Computed values

Al2CO (R-3m), at 6 GPa / PET-OMAD-S+D3(BJ) (machine-learned potential) / directionally averaged lattice thermal conductivity κ_L at 300 K 25.43 W/(m·K) / phonon thermal conductivity perpendicular to the c-axis at 300 K 27.69 W/(m·K) / c-axis κ_lat at 300 K 20.91 W/(m·K) / isotropic average of the lattice thermal conductivity tensor at 300 K in the absence of isotopic disorder 25.47 W/(m·K)
Al3NPAs (Imm2), at 5 GPa / PET-MAD-S 1.6 (machine-learned potential) / directionally averaged lattice thermal conductivity κ_L at 300 K 34.20 W/(m·K) / isotropic average of the lattice thermal conductivity tensor at 300 K in the absence of isotopic disorder 34.20 W/(m·K)
Mg3NSb (Pm-3m) / r²SCAN / directionally averaged lattice thermal conductivity κ_L at 300 K 9.155 W/(m·K) / isotropic average of the lattice thermal conductivity tensor at 300 K in the absence of isotopic disorder 9.411 W/(m·K)
YKSe2 (R3m) / PET-OMAD-S (machine-learned potential) / directionally averaged lattice thermal conductivity κ_L at 300 K 3.177 W/(m·K) / phonon thermal conductivity perpendicular to the c-axis at 300 K 4.084 W/(m·K) / c-axis κ_lat at 300 K 1.363 W/(m·K) / isotropic average of the lattice thermal conductivity tensor at 300 K in the absence of isotopic disorder 3.222 W/(m·K)
Bi3In4Sb (P-43m) / r²SCAN (remark: metallic, and in good metals electrons carry most of the heat; the lattice part leaves out scattering by electrons, so may be too high) / directionally averaged lattice thermal conductivity κ_L at 300 K 5.280 W/(m·K) / isotropic average of the lattice thermal conductivity tensor at 300 K in the absence of isotopic disorder 5.283 W/(m·K)
rutile MgF2 (P4_2/mnm), started as Pnnm / PET-MAD-S 1.6+D3(BJ) (machine-learned potential) / directionally averaged lattice thermal conductivity κ_L at 300 K 22.75 W/(m·K) / phonon thermal conductivity perpendicular to the c-axis at 300 K 18.78 W/(m·K) / c-axis κ_lat at 300 K 30.68 W/(m·K) / isotropic average of the lattice thermal conductivity tensor at 300 K in the absence of isotopic disorder 23.11 W/(m·K); vs experiment: thermal conductivity 15 W/(m K) (293 K), thermal conductivity 21 W/(m K) (single crystal, in the basal plane), thermal conductivity 30 W/(m K) (single crystal, along c)
wurtzite HgTe (P6_3mc) / GGA-PBEsol (remark: doubtful) / directionally averaged lattice thermal conductivity κ_L at 300 K 1.585 W/(m·K) / phonon thermal conductivity perpendicular to the c-axis at 300 K 1.493 W/(m·K) / isotropic average of the lattice thermal conductivity tensor at 300 K in the absence of isotopic disorder 1.589 W/(m·K); vs experiment: HgTe (F-43m): thermal conductivity 0.02 W/(cm K), thermal conductivity 2.5 W/(m K) (300 K)
Cd4SeS3 (P-43m) / GGA-PBEsol / directionally averaged lattice thermal conductivity κ_L at 300 K 9.951 W/(m·K) / isotropic average of the lattice thermal conductivity tensor at 300 K in the absence of isotopic disorder 10.26 W/(m·K)
GeTiO4 (P2_1/c) / PET-OMAD-S+D3(BJ) (machine-learned potential) / directionally averaged lattice thermal conductivity κ_L at 300 K 9.064 W/(m·K) / isotropic average of the lattice thermal conductivity tensor at 300 K in the absence of isotopic disorder 9.145 W/(m·K)
HgCd3SeTe3 (Pmm2) / PET-OMAD-S (machine-learned potential) / directionally averaged lattice thermal conductivity κ_L at 300 K 1.335 W/(m·K) / isotropic average of the lattice thermal conductivity tensor at 300 K in the absence of isotopic disorder 1.339 W/(m·K)
zinc-blende BeS (F-43m), +2% biaxial strain in the (110) plane / PET-OMat-S (machine-learned potential) / directionally averaged lattice thermal conductivity κ_L at 300 K 117.7 W/(m·K) / isotropic average of the lattice thermal conductivity tensor at 300 K in the absence of isotopic disorder 125.7 W/(m·K)
SnGe7 (Pmm2) / PET-OMat-S (machine-learned potential) / directionally averaged lattice thermal conductivity κ_L at 300 K 21.16 W/(m·K) / isotropic average of the lattice thermal conductivity tensor at 300 K in the absence of isotopic disorder 22.78 W/(m·K); vs experiment: Ge0.875Sn0.125 (alloy, Fd-3m): thermal conductivity 5.2 W/(m K) (film, 700 nm, 295 K, Raman thermometry)
SiSe2 (I-42d) / r²SCAN / directionally averaged lattice thermal conductivity κ_L at 300 K 6.710 W/(m·K) / phonon thermal conductivity perpendicular to the c-axis at 300 K 6.115 W/(m·K) / c-axis κ_lat at 300 K 7.901 W/(m·K) / isotropic average of the lattice thermal conductivity tensor at 300 K in the absence of isotopic disorder 7.033 W/(m·K)
AlGaN2 (Pmmn) / PET-MAD-S 1.6 (machine-learned potential) / directionally averaged lattice thermal conductivity κ_L at 300 K 14.82 W/(m·K) / isotropic average of the lattice thermal conductivity tensor at 300 K in the absence of isotopic disorder 14.89 W/(m·K)
Mg5SSe4 (Immm), at 8 GPa / PET-OMAD-S (machine-learned potential) / directionally averaged lattice thermal conductivity κ_L at 300 K 12.15 W/(m·K) / isotropic average of the lattice thermal conductivity tensor at 300 K in the absence of isotopic disorder 12.62 W/(m·K)
In2PAs (P3m1) / PET-OMat-S (machine-learned potential) / directionally averaged lattice thermal conductivity κ_L at 300 K 30.15 W/(m·K) / phonon thermal conductivity perpendicular to the c-axis at 300 K 29.89 W/(m·K) / c-axis κ_lat at 300 K 30.67 W/(m·K) / isotropic average of the lattice thermal conductivity tensor at 300 K in the absence of isotopic disorder 30.21 W/(m·K)